Simulation summary

formula; space group; system; experiment; method; remark; highest Γ-point phonon frequency [cm-1]
As5 Ga1 In6 P2; R3m, #160; -; -; PBEsol; without LO-TO splitting; 319
Ag2Al2Se2TeS; P1; at 2 GPa; -; PBEsol; without LO-TO splitting; 420
ScRhPt2; P4/mmm; +2% uniaxial strain along [100]; -; HSE06; without LO-TO splitting; 243
Cd3 Pb2 S1 Te4; R3m, #160; -; -; HSE06; without LO-TO splitting; 246
C1 N2 Nb1 Ti2; Imm2, #44; -; -; PBEsol; without LO-TO splitting; 679
In1 Ni1 Pd1 Zn1; F-43m, #216; -; -; SOGGA11; without LO-TO splitting; 172
Cu1 Ir1 Mo1 W1; Pmmm, #47; -; -; HSE06; without LO-TO splitting; 241
lutetium(III) selenide; C2/m, #12; -; -; r2SCAN; without LO-TO splitting; 199
Au1 Cu4 Sc1; F-43m, #216; on the lattice of ScNi4Au; -; SevenNet-0 (machine-learned potential); without LO-TO splitting; 347
In1 Se3 Y1; P3m1, #156; -; -; rev-vdW-DF2; without LO-TO splitting; 236
Ga3 S3 Se1 Te2 Tl3; P31m, #157; -; -; rVV10; without LO-TO splitting; 223
WMo2Se2Te4; P-6m2; -4.5% biaxial strain in the (0001) plane, other dimensions held; -; r2SCAN+rVV10; without LO-TO splitting; 309
Cu1 Ta2 W2; I4/mmm, #139; -; -; HISS; without LO-TO splitting; 222
Si2CGe; Fmm2; -; -; PBEsol; without LO-TO splitting; 682
C3 S1 Se2 Y6; C2/m, #12; +1.5% biaxial strain in the (001) plane, other dimensions held; -; r2SCAN; without LO-TO splitting; 444
PtAg2Cu; Cmmm; -; -; HISS; without LO-TO splitting; 216
zirconium nitride iodide; P4/nmm, #129; -; -; r2SCAN+D3(BJ); without LO-TO splitting; 671
As4 Pb3; P-43m, #215; -; -; PBEsol; without LO-TO splitting; 174
B2 Co1 Fe1; Imm2, #44; on the lattice of FeRuB2; -; MACE-MPA-0 (machine-learned potential); without LO-TO splitting; 661
Cs1 La1 Te2; P6_3/mmc, #194; -; -; PET-MAD-S 1.6 (machine-learned potential); without LO-TO splitting; 135
As1 B5 P1 Sb3; R3m, #160; -1.5% biaxial strain in the (10-10) plane; -; r2SCAN; without LO-TO splitting; 780
Be1 Hg3 S2 Se2; Fmm2, #42; -; -; PBEsol; without LO-TO splitting; 522
Ag1 Cu1 In2 Se2 Te2; P1, #1; +2.25% shear strain between [010] and [100]; -; BEEF-vdW; without LO-TO splitting; 182
Hg2 Pb2 S1 Se1 Te2; Cmm2, #35; -; -; PBEsol; without LO-TO splitting; 228
Au1 Ca1 Ru1 Si2; I-4m2, #119; -; -; MACE-MPA-0 (machine-learned potential); without LO-TO splitting; 358
rubidium cadmium chloride; P6_3/mmc, #194; +1.5% biaxial strain in the (10-10) plane, other dimensions held; -; HSE06; without LO-TO splitting; 247
antifluorite lithia; -; +2.4% uniaxial strain along [110]; unstrained Li2O (antifluorite, Fm-3m): highest zone-centre phonon = 520 cm⁻¹ (powder, Raman spectroscopy); PBEsol; without LO-TO splitting; 539
Ga2 Pt1 Rh1 Ti2; P-6m2, #187; +2.4% biaxial strain in the (0001) plane, other dimensions held; -; PBEsol; without LO-TO splitting; 287
Cu2 Hg1 S1 Se1 Si1 Te2; Cm, #8; -; -; PBEsol; without LO-TO splitting; 440
MgLaPd2; P4/mmm; -; -; WC; without LO-TO splitting; 266
B2 C2 Mg1; Pnnm, #58; +1.8% shear strain between [010] and [001]; -; PBEsol; without LO-TO splitting; 1155
YTeI; Pmmn; -; -; rev-vdW-DF2; without LO-TO splitting; 185